[PBEsol] CHfSeZr (space group R3m), under biaxial strain of +2.4% in the (0001) plane: a = 3.516 angstrom, lattice parameter c = 18.40 angstrom, volumetric mass density = 9.121 g/cm³, average nearest-neighbor distance ⟨dNN⟩ = 2.437 angstrom, shortest Se–neighbor distance in the first coordination shell = 2.780 angstrom, longest Se bond length in the first coordination shell = 2.813 angstrom
[PBEsol] NaAg4Sb2 (space group R-3m): a = 4.637 angstrom, lattice parameter c = 24.68 angstrom, volumetric mass density = 7.566 g/cm³, average nearest-neighbor distance ⟨dNN⟩ = 2.856 angstrom, shortest Ag–neighbor distance in the first coordination shell = 2.768 angstrom, longest Ag bond length in the first coordination shell = 3.491 angstrom
[MACE-MPA-0 (machine-learned potential)] Ir8GeSi7 (space group Cm): atomic volume = 14.6 Å³/atom
[PW91] NiAs-type NiSb: atomic volume = 17.6 Å³/atom; vs expt.: volume = 17.28 Å³/atom (diffraction)
[PBE] Ag2Sr (space group Imma), under biaxial strain of +1% in the (001) plane: longest Sr bond length in the first coordination shell = 4.239 angstrom, strain perpendicular to the (001) plane = -0.911 %
[PET-MAD-S 1.6 (machine-learned potential)] PdPtSi (space group F-43m) (remark: without LO-TO splitting): top zone-centre optical mode = 313 1/cm
[GW (G0W0@PBE)] rock-salt BaS: calculated band gap = 3.56 eV; vs expt.: band gap = 3.78 eV (rock salt, indirect)
[HSE06@PBE] Cd2Mg2Se3Te (space group Cm), under biaxial strain of +2.4% in the (001) plane: calculated Eg^dir = 1.750 eV
[r2SCAN] K5LiF6 (space group P-3m1) (remark: doubtful: it includes the strain energy of another functional's geometry): formation energy from the elements = -2.90 eV atom⁻¹
[PBE+U] FeOs2VO8 (space group Cmcm): maximum local spin moment = 4.170 μ_B
[rSCAN] As4Ge3 (space group P63/m) (remark: doubtful: it includes the strain energy of another functional's geometry): formation energy from the elements = 0.21 eV atom⁻¹
[RPBE] InNaO (space group P4/mmm): formation energy from the elements = -0.88 eV atom⁻¹
[r2SCAN] Hf2O6Zr (space group P-3m1): hole conductivity effective mass (directional harmonic mean) = 0.709 m₀
[rigid-ion Morse (force field)] Mg4SnGeSi2O12 (space group P1), +2% biaxial strain in the (100) plane, other dimensions held (remark: doubtful: it relaxed to a cell whose proportions differ from the given one's by over 8%): average in-plane normal stress (+ tensile, − compressive) = 3.031 GPa
[PBE] Al2GaO6Sc (space group R3), under biaxial strain of +0.8% in the (11-20) plane: lattice parameter c = 13.61 angstrom, volumetric mass density = 4.409 g/cm³, average nearest-neighbor distance ⟨dNN⟩ = 1.930 angstrom, shortest O–neighbor distance in the first coordination shell = 1.894 angstrom, longest O bond length in the first coordination shell = 2.213 angstrom, strain perpendicular to the (11-20) plane = -0.604 %
[r2SCAN] GeS2Se2Sn, two-dimensional crystal, +1% uniaxial strain along the shortest lattice vector: E_strain = 0.732 meV/atom, uniaxial stress (tension positive) = 0.676 N/m
[MACE-MPA-0 (machine-learned potential)] Al2CdO4 (space group R3m): shear modulus (VRH average) = 43.70 GPa, Young's modulus E in the Hill approximation = 118.8 GPa, C11 = 245.5 GPa, C12 = 139.5 GPa, C13 = 54.90 GPa, C33 = 279.2 GPa
[PBEsol] CrGe4Mn3 (space group R3), uniaxial strain ε = -1.2% along [0001]: magnetic moment = 0.84 μB per atom
[MACE-MPA-0 (machine-learned potential)] AlBGa2Sb4 (space group Cm): minimum optical phonon frequency ω_min at the Γ point (imaginary modes negative) = 49.77 1/cm
[PBE+D3(BJ)] Mg3H4O5 (space group P-3m1), +1.6% uniaxial strain along [1-100]: average transverse strain = -0.303 %
[PBE] TiZn2 (space group P63/mmc): spin polarization near the Fermi level = -12.44 %
[optB88-vdW] Al3As5Ga3N (space group Pmm2): hole conductivity effective mass (directional harmonic mean) = 0.140 m₀
[PBEsol] BaSrTi2O6 (space group Fm-3m), -1% biaxial strain in the (111) plane: average electron effective mass = 0.54 m₀
[PET-OMat-S (machine-learned potential)] Ag4Y3 (space group R-3): shear modulus (VRH average) = 21.26 GPa, Young's modulus E in the Hill approximation = 57.54 GPa, C11 = 94.07 GPa, C12 = 49.90 GPa, C13 = 50.27 GPa, C33 = 100.2 GPa